First-principles data

## Ni4PdPt3 [P4mm, tetragonal], (001) face
RPBE results
H adsorption energy (RPBE): -0.33 eV

## Mg2Ta3WN6 [P63/mcm, hexagonal]
DFT-r2SCAN results
average volume per atom: 10.1 Å^3/atom

## Ag2CdSnSeS3 [Cm, monoclinic]
DFT-HSE06 results
computed band gap: 1.16 eV

## NbRh7 [Fm-3m, cubic]
DFT-r2SCAN results
square root of the Fermi-surface average of v_F²: 5.00 10⁵ m/s
a-axis plasma energy ħω_p: 6.53 eV
Drude plasma frequency for E ∥ b: 6.53 eV
c-axis plasma frequency: 6.53 eV

## CuInTeS [Cc, monoclinic]
r²SCAN+rVV10 results
E_f: -0.46 eV atom⁻¹

## GeSi2As3 [Cm, monoclinic]
r²SCAN+D4 results
magnetic moment: 0.00 μB per atom

## MgRh2Sb [Fm-3m, cubic], treated as non-magnetic
r²SCAN+rVV10 results
average volume per atom: 15.5 Å^3/atom

## Hf4NiSi [P4/mcc, tetragonal]
DFT-r2SCAN results
average volume per atom: 18.2 Å^3/atom

## Cu2CoTeO6 [I212121, orthorhombic]
r²SCAN+U results
D_calc: 6.19 g/cm³
E_hull (compound itself excluded from the hull): 4 meV/atom

## VCrGeC [P-3m1, trigonal], (10-10) face, treated as non-magnetic
DFT-PBEsol results
surface energy σ: 1.88 J/m²

## Sr2PH [P21/c]
DFT-HSE06 results
computed minimum direct energy gap: 2.43 eV
computed Eg^SOC: 2.30 eV

## (SF6)(SeF6)7 [R-3, rhombohedral]
HSE06+D3 results
magnetic moment: 0.00 μB per atom

## zinc cyanamide [R-3m, rhombohedral]
DFT-r2SCAN results
E_f: -0.10 eV atom⁻¹

## ordered Hf0.8Zr0.2N [I4/m, tetragonal], (001) face
RPBE results
remark: on (001), N next to Hf, H to N
dissociative chemisorption energy of NH3 with fragments on neighbouring sites at the RPBE level: 0.08 eV

## Hg4Se3S [P3221], (01-11) surface
r²SCAN+rVV10 results
surface energy σ: 0.38 J/m²

## palladium dioxide [Pnnm, orthorhombic]
DFT-r2SCAN results
bulk modulus B0: 208 GPa

## Cu2Al2SeS3 [C2]
DD-RSH-CAM with spin-orbit coupling results
computed DD-RSH-CAM Eg(min. direct) − Eg(fundamental): 0.00 eV

## orthorhombic calcium zirconium oxide [Pnma, orthorhombic]
G0W0 from r²SCAN results
computed fundamental band gap from G₀W₀: 6.31 eV

## InAl2N3 [Cmc21, orthorhombic]
HSEsol results
computed band gap: 3.61 eV

## ZnSiAsP [Cc, monoclinic], treated as non-magnetic
DFT-r2SCAN results
computed minimum direct energy gap: 1.43 eV

## lanthanum borogermanate stillwellite [P31, trigonal]
DFT-r2SCAN results
average volume per atom: 12.2 Å^3/atom
experiment: volume 12.23 Å³/atom (diffraction)

## CaCu2O2 [I41/amd]
r²SCAN+U+rVV10 results
D_calc: 5.19 g/cm³
E_hull (compound itself excluded from the hull): 31 meV/atom

## Er4SiTe3 [Cmmm, orthorhombic]
DFT-r2SCAN results
remark: 4f moments left out
magnetic moment: 0.00 μB per atom

## rock-salt strontium telluride
DFT-r2SCAN results
E_f: -2.04 eV atom⁻¹

## Al15Si8SbSe8 [C2]
r²SCANh results
magnetic moment: 0.00 μB per atom

## Mg4AuIn2 [I4/mmm, tetragonal]
r²SCAN+rVV10 results
elongation of the Wulff shape: 1.03
ECS flatness: 1
dominant facet family's share of the equilibrium crystal shape (ECS) area: 32 %
mean surface energy of the equilibrium morphology: 0.85 J/m²
formation energy of a 5-nanometer particle: -0.127 eV atom⁻¹
Wadell sphericity of the Wulff polyhedron: 0.97

## Hg3BeSe4 [I-42m], (110) surface
r²SCAN+rVV10 results
semilocal IP: 5.66 eV
χ (semilocal DFT): 5.37 eV

## NaLiMn2Fe4(PO4)6 [P1, triclinic]
r²SCAN+U results
bulk modulus B0: 100 GPa

## niobium subcarbide [P-3m1, trigonal], Rh at infinite dilution
DFT-r2SCAN results
solution energy of Rh on the Nb site: 1.07 eV
solution energy of Rh on the Nb site at saturation: 1.76 eV
volume change per Rh atom substituting for Nb: -4.1 Å³
Rh_Nb–vacancy binding energy: 1.08 eV

## cubic vanadium monocarbide, (100) face
the study of adsorption in HSE06+D4 (starting from r²SCAN's structures) results
energy change on oxygen adsorption using the HSE06 hybrid functional with Grimme's D4 dispersion: 0.58 eV

## cubic sodium molybdate, neutral V_O defect
DFT-HSE06 results
change in net spin moment caused by a single vacancy: 0.00 μB

## MoSb7As24Te48 [Cm, monoclinic]
DFT-HSE06 results
computed band gap: 0.54 eV